DFT results

HSE06@PBE predicts that the (100) GaAlN2 surface (Pca2_1, no. 29) (13.6 Å thick) has a computed E_gap of 3.48 eV.
r²SCAN+SOC gives La3Ag4Sn2Ge2 (C2/m, no. 12) a density of electronic states g(E) within roughly 0.4 eV on either side of the Fermi level of 0.280 states/eV per atom.
HSE gives the point defect H_i (q = 0) in FrTl2F7 (Cmmm, no. 65) (relative to the pure elements, supercell of 30 atoms) (remark: doubtful: it includes the strain energy of another functional's geometry) an E_f of 2.44 eV.
TPSS predicts that the (001) surface of K2TiBr4I2 (C2/m) (6.2 Å film) has a valence band maximum below the vacuum level of 6.05 eV.
HSE predicts that Al2B6P2Sb5As (Cm, no. 8) (remark: doubtful: it includes the strain energy of another functional's geometry) has an E_form of 0.26 eV per atom.
r²SCAN gives the (100) CoPd2 surface (C2/m, no. 12) (4.8 Å thick) a net magnetization of 0.93 μ_B/atom.
PBEsol+DMFT predicts that the (010) surface of Fe2C (Pbcm) (9.7 Å film) has a maximum PM-phase persistent d-shell moment of 2.557 Bohr magnetons and a largest equal-time local magnetic moment of any d shell of 2.788 Bohr magnetons.
TM predicts that the point defect V_Sn (q = 0) (site 2 of 2) in BaSn2O3 (Pca2_1, no. 29) (24-atom supercell) has a computed largest E_g near the Fermi energy of 1.134 eV and a computed gap between the highest occupied and lowest unoccupied levels of 0.000 eV.
r²SCAN+rVV10 gives the point defect H_i (q = 0) in Fe4Pt3Pd (P4/mmm, no. 123) (32-atom supercell) a density of electronic states g(E) within roughly 0.4 eV on either side of the Fermi level of 0.587 states/eV per atom, a spin polarisation of the electronic states near the Fermi level of -55.66 %, a net spin magnetisation per cell of 56.63 Bohr magnetons and a maximum local spin moment of 3.285 Bohr magnetons.
r²SCAN+SOC predicts that In substituting for Ti in TiMo2Si2C5 (R3m) (1 in 4) has a density of electronic states g(E) within roughly 0.4 eV on either side of the Fermi level of 0.351 states/eV per atom.
LDA predicts that the (010) surface of Sr2GaSbP (P21/m) (8.8 Å film) has an E_vac − E_CBM of 3.44 eV.
HSE gives a (010) film of V3WRu2 (approximately 13 Å thick, {110} in cubic notation, with cobalt replacing the outermost ruthenium) a density of electronic states g(E) within roughly 0.2 eV on either side of the Fermi level of 0.371 states/eV per atom.
PET-OMat-S (machine-learned potential) gives the (10-10) surface of Sr2Ni4GeSi (P-3m1) (3.5 Å film) a γ_surf of 1.43 J/m².
PBEsol+D3 gives the (010) surface of In5As2Sb3 (Imm2) (11.2 Å film) a valence band maximum below the vacuum level of 4.62 eV.
r²SCAN gives cesium vanadium trioxide (Pbcm, no. 57) a volume per atom of 19.4 Å³/atom. Measurements on it find a volume of 19.11 Å³/atom (diffraction).
GGA-PBEsol gives YAu2Si2 (I4/mmm) a density of electronic states g(E) within roughly 0.4 eV on either side of the Fermi level of 0.249 states/eV per atom.